[PBE+D3] hexagonal lithium phosphide, +0.5% (112̄0) biaxial strain: volume = 14 Å3/atom [experimental value: unstrained Li3P (P63/mmc): volume 14.63 Å³/atom (167 K, diffraction)]
[PET-OMAD-S (machine-learned potential)] ordered Al₀.₅Ga₀.₅P [P4̄m2]: volume = 20 Å3/atom
[DFT (PBEsol)] YScIn2N4 [P4mm]: volume = 13 Å3/atom
[PET-OMAD-S (machine-learned potential)] CsCl [F-43m]: volume = 57 Å3/atom [experimental value: CsCl (Pm-3m): volume 34.84 Å³/atom (diffraction)]
[DFT (PBEsol)] Ti₂MoCN₂ [P3m1]: volume = 10 Å3/atom
[DFT (PBE)] white tin (tin), P = 6 GPa: volume = 26 Å3/atom [experimental value: Sn (I41/amd) at ambient pressure: volume 27.05 Å³/atom (diffraction)]
[r2SCAN+D4] ordered ZnSe₀.₅Te₀.₅ [P4̄m2]: volume = 25 Å3/atom
[PET-OMAD-S (machine-learned potential)] zinc-blende ZnTe, +1% (001) biaxial strain: volume = 28 Å3/atom [experimental value: unstrained ZnTe (F-43m): volume 28.22 Å³/atom (diffraction)]